Ca3In2Ge4 in C2/m was studied in r2SCAN meta-GGA, where its electronic density of states near the Fermi level (within about 0.2 eV) equals 0.124 states/eV per atom.
Within MACE-MPA-0 (machine-learned potential), KAcCl4 in Imma is found to have a volume of 32.3 Å3/atom.
Within r2SCAN meta-GGA, Sn2Ga3PdCd3 in P-62m, hexagonal (using the Mg3PdGa3Sn2 cell parameters) (remark: doubtful) is found to have an electronic density of states near the Fermi level (within about 0.2 eV) of 0.427 states/eV per atom.
Within HSE06 hybrid DFT, ilmenite-type ZnSnO3 in R-3 is found to have a calculated smallest valence-to-conduction band gap at the same k-point of 3.448 eV. In experiments on ZnSnO3 (R-3), the optical gap is 3.7 eV (at an unstated temperature, by optical absorption).
Within HSEsol, AlB2-type niobium diboride is found to have a calculated Eg of 0.00 eV. When it is measured, the band gap is 0 eV (a metal, no gap).
TaMo7 in P4/mmm was studied in r2SCAN meta-GGA, where its calculated Eg equals 0.00 eV.
C14H24Ge2 in C2/m, monoclinic was studied in PET-OMAD-S+D3(BJ) (machine-learned potential), where its volume equals 9.3 Å3/atom.
Within r²SCAN+rVV10, ZrTiS2Se2 in P-3m1, trigonal is found to have a density ρ of 4.475 g/cm³, a mean nearest-neighbour (NN) spacing of 2.563 angstrom, a unit-cell edge length a of 3.608 angstrom, a lattice constant c of 11.89 angstrom and an average distance from the Zr site to its 6 nearest neighbors of 2.657 angstrom.
C12H12Cl4AuN2 in P-1, triclinic (under 2 GPa) was studied in r²SCAN+D3(BJ), where its unit-cell edge length a equals 6.441 angstrom, its unit-cell edge length b equals 7.222 angstrom, its lattice constant c equals 8.075 angstrom, its density ρ equals 2.655 g/cm³, its mean nearest-neighbour (NN) spacing equals 1.300 angstrom and its shortest C–neighbor distance in the first coordination shell equals 1.077 angstrom.
Within HSE06 hybrid DFT, Al5RhTi2 in C2/m, monoclinic is found to have a bulk modulus of 130 GPa.
Sn2GeTeSe3 in P1, triclinic (P1 atomic arrangement with 46% mixed pairs) was studied in r2SCAN meta-GGA, where its electronic density of states near the Fermi level (within about 0.4 eV) equals 0.326 states/eV per atom and its energy relative to the Cm ordering equals -9.999 meV/atom.
Sc3Rh2Pt in P4/mmm was studied in r2SCAN meta-GGA (remark: doubtful: the k-mesh, or the interpolation on it, may be too coarse), where its volume equals 16.9 Å3/atom.